Crystal  Symmetry  Theory  Remark  Result  lab value
rock-salt RbF  Fm-3m  GGA-PBEsol  -  relative permittivity εr (electronic contribution, averaged over directions) 2.146; direction-averaged n(0) 1.465; birefringence (ne − no) 0.000  electronic permittivity 1.93 (293 K), refractive index 1.389 (long-wavelength limit, n infinity)
trigonal Ge3Si3N8  P31c  GGA-PBEsol  -  relative permittivity εr (electronic contribution, averaged over directions) 4.712; direction-averaged n(0) 2.171  -
orthorhombic Y2Sc2In3N7  Imm2  r²SCAN  -  relative permittivity εr (electronic contribution, averaged over directions) 8.488; direction-averaged n(0) 2.913  -
antifluorite Li2S  Fm-3m  r²SCAN  -  relative permittivity εr (electronic contribution, averaged over directions) 3.630  -
tetragonal MgCdSi2As4  I-4  r²SCAN  -  relative permittivity εr (electronic contribution, averaged over directions) 9.947; direction-averaged n(0) 3.154  -
Al4P3As  I212121  GGA-PBE  -  relative permittivity εr (electronic contribution, averaged over directions) 8.459  -
trigonal Mg2CdCl6  P-31m  PBE+D3(BJ)  -  relative permittivity εr (electronic contribution, averaged over directions) 3.104; direction-averaged n(0) 1.762; birefringence (ne − no) -0.118  -
triclinic YInGa2Al2N6  P1  GGA-PBEsol  -  relative permittivity εr (electronic contribution, averaged over directions) 5.948; direction-averaged n(0) 2.439  -
Na2LiCo3O6  C2/m  GGA-PBE  doubtful  relative permittivity εr (electronic contribution, averaged over directions) 8.018; direction-averaged n(0) 2.832  -
rhombohedral AlIn3O6  R3  GGA-PBE  -  relative permittivity εr (electronic contribution, averaged over directions) 4.664; direction-averaged n(0) 2.160  -
B3 BeSe  -  GGA-PBE  -  relative permittivity εr (electronic contribution, averaged over directions) 6.009; direction-averaged n(0) 2.451; birefringence (ne − no) 0.000  electronic permittivity 6.1
rhombohedral MgZnHf2O6  R3  GGA-PBE  -  relative permittivity εr (electronic contribution, averaged over directions) 4.374; direction-averaged n(0) 2.091; birefringence (ne − no) -0.023  -
ZrTiSnSiO8  I-4m2  GGA-PBE  -  relative permittivity εr (electronic contribution, averaged over directions) 5.427; direction-averaged n(0) 2.330; birefringence (ne − no) 0.140  -
tetragonal BaSrHf2O6  I-42m  GGA-PBEsol  -  relative permittivity εr (electronic contribution, averaged over directions) 4.591; direction-averaged n(0) 2.143; birefringence (ne − no) 0.021  -
triclinic Sn3GeS6Se2  P1  r²SCAN  -  relative permittivity εr (electronic contribution, averaged over directions) 5.382; direction-averaged n(0) 2.320  -
cubic CuAg3Br4  P-43m  GGA-PBE  doubtful  relative permittivity εr (electronic contribution, averaged over directions) 5.807; direction-averaged n(0) 2.410  -
wurtzite SnC  -  GGA-PBEsol  doubtful  relative permittivity εr (electronic contribution, averaged over directions) 9.863; direction-averaged n(0) 3.141  -
Be4SeS3  P-43m  PBE+D4  -  relative permittivity εr (electronic contribution, averaged over directions) 5.460; direction-averaged n(0) 2.337; birefringence (ne − no) 0.000  -
orthorhombic Na3P2NO6  Imm2  GGA-PBEsol  -  relative permittivity εr (electronic contribution, averaged over directions) 2.870; direction-averaged n(0) 1.694  -
monoclinic Ge2SnN4  Pm  GGA-PBEsol  doubtful  relative permittivity εr (electronic contribution, averaged over directions) 5.885  -
SnSiO4  C2221  GGA-PBEsol  -  relative permittivity εr (electronic contribution, averaged over directions) 2.819; direction-averaged n(0) 1.679  -
BaSrTi2O6  I4mm  GGA-PBE  -  relative permittivity εr (electronic contribution, averaged over directions) 5.894; direction-averaged n(0) 2.428  Ba0.5Sr0.5TiO3 (alloy, Pm-3m): electronic permittivity 5.72 (298 K, square of refractive index, film deposited at 40% OMR, refractive index squared), refractive index 2.37 (film, at 600 nm, 298 K)
tetragonal Ag2BrCl  P4/mmm  r²SCAN  -  relative permittivity εr (electronic contribution, averaged over directions) 4.867; direction-averaged n(0) 2.206  -
trigonal CdSn2Cl6  P-31m  GGA-PBEsol  doubtful  relative permittivity εr (electronic contribution, averaged over directions) 4.907; direction-averaged n(0) 2.215  -